First-principles data

| compound | symmetry | case | theory | result | expt. |
|---|---|---|---|---|---|
| AlN8Sc6Y | C2/m | +1.6% axial strain in the [001] direction | PBE | unit-cell parameter a 10.11 Å; cell length b 4.550 Å; length of lattice vector c 9.123 Å; mass per unit volume 4.409 g/cm^3; mean NN distance 2.202 Å; shortest Sc–neighbor distance in the first coordination shell 2.194 Å | - |
| lithium indium ditelluride | R3m | - | PBEsol | unit-cell parameter a 4.507 Å; length of lattice vector c 21.70 Å; mass per unit volume 4.919 g/cm^3; mean NN distance 2.702 Å | LiInTe2 (tetragonal, I-42d): density = 4.87 g/cm³ |
| Hf2O8SiZr | Cm | - | PBE | unit-cell parameter a 15.77 Å; cell length b 3.213 Å; length of lattice vector c 6.173 Å; mass per unit volume 6.416 g/cm^3; mean NN distance 1.895 Å; conventional unit cell angle β 91.40 degrees | - |
| Ba2TiPbO6 | Amm2 | -0.75% biaxial strain in the (001) plane | r2SCAN | unit-cell parameter a 8.115 Å; cell length b 5.906 Å; length of lattice vector c 6.041 Å; mass per unit volume 7.177 g/cm^3; mean NN distance 2.133 Å; shortest Ti–neighbor distance in the first coordination shell 1.839 Å | - |
| SSe7Sn4 | - | sheet | PBE | unit-cell parameter a 3.849 Å; cell length b 13.32 Å; mean NN distance 2.707 Å; thickness between the outermost atoms 3.275 Å | - |
| Co7Ge7PtSi | Cm | (010) plane strained biaxially by -2% | PBEsol | unit-cell parameter a 11.82 Å; cell length b 6.665 Å; length of lattice vector c 5.230 Å; mass per unit volume 9.220 g/cm^3; mean NN distance 2.311 Å; shortest Co–neighbor distance in the first coordination shell 2.280 Å | - |
| Al4AsSb3 | Cm | +1.5% biaxial strain in the (010) plane | PBEsol | unit-cell parameter a 14.38 Å; cell length b 4.241 Å; length of lattice vector c 7.513 Å; mass per unit volume 4.035 g/cm^3; mean NN distance 2.588 Å; shortest Al–neighbor distance in the first coordination shell 2.502 Å | - |
| HfV2C2Si | P3m1 | -3.6% biaxial strain in the (0001) plane | PBE | unit-cell parameter a 2.988 Å; length of lattice vector c 9.092 Å; mass per unit volume 7.851 g/cm^3; mean NN distance 2.168 Å; shortest C–neighbor distance in the first coordination shell 1.996 Å; maximum distance from C to its first-shell neighbors 2.199 Å | - |
| PbCdS2 | Cm | at 1.5 GPa | r2SCAN+rVV10 | unit-cell parameter a 11.57 Å; cell length b 3.887 Å; length of lattice vector c 4.077 Å; mass per unit volume 6.950 g/cm^3; mean NN distance 2.671 Å; shortest Pb–neighbor distance in the first coordination shell 2.825 Å | - |
| FFeO3Sr2 | P4/nmm | (001) plane strained biaxially by +1% | PBE | unit-cell parameter a 3.917 Å; length of lattice vector c 13.24 Å; mass per unit volume 4.873 g/cm^3; mean NN distance 2.184 Å; shortest F–neighbor distance in the first coordination shell 2.485 Å; maximum distance from F to its first-shell neighbors 3.239 Å | unstrained FFeO3Sr2 (P4/nmm): a = 3.854, c = 13.147 Å (diffraction) |
| SrPbZrRuO6 | I-4 | - | PBEsol | unit-cell parameter a 5.649 Å; length of lattice vector c 8.095 Å; mass per unit volume 7.498 g/cm^3; mean NN distance 2.114 Å | - |
| CoFe | Cm | +0.8% uniaxial strain along [100] | PBEsol | unit-cell parameter a 8.922 Å; cell length b 2.778 Å; length of lattice vector c 5.580 Å; mass per unit volume 8.715 g/cm^3; mean NN distance 2.410 Å; shortest Fe–neighbor distance in the first coordination shell 2.404 Å | unstrained CoFe (wairauite, Pm-3m): density = 8.2 g/cm³ |
| gallium monoselenide | P-6m2 | - | PBE+D3(BJ) | unit-cell parameter a 3.780 Å; length of lattice vector c 15.87 Å; mass per unit volume 5.028 g/cm^3; mean NN distance 2.467 Å | a = 3.749, c = 15.907 Å (epsilon-GaSe, hexagonal layered, powder X-ray diffraction); GaSe (hexagonal): density = 5.03 g/cm³ (300 K) |
| potassium hexafluoromolybdate(III) | Fm-3m | under 15 GPa pressure | PBEsol | unit-cell parameter a 8.368 Å; mass per unit volume 3.710 g/cm^3; mean NN distance 2.191 Å | K3MoF6 ((NH4)3FeF6 type, Fm-3m) at ambient pressure: a = 8.784 Å (single crystal, X-ray diffraction), density = 3.23 g/cm³ |
| GaS2SbTe | Imm2 | under 3 GPa pressure | r2SCAN | unit-cell parameter a 6.967 Å; cell length b 8.892 Å; length of lattice vector c 8.850 Å; mass per unit volume 4.643 g/cm^3; mean NN distance 2.433 Å; shortest Sb–neighbor distance in the first coordination shell 2.507 Å | - |
| InNaSe2 | R-3m | -1.2% axial strain in the [1-100] direction | PBEsol | unit-cell parameter a 3.940 Å; length of lattice vector c 20.97 Å; mass per unit volume 5.186 g/cm^3; mean NN distance 2.807 Å; shortest Na–neighbor distance in the first coordination shell 2.998 Å; maximum distance from Na to its first-shell neighbors 3.005 Å | unstrained InNaSe2 (R-3m): a = 3.972, c = 20.89 Å (diffraction) |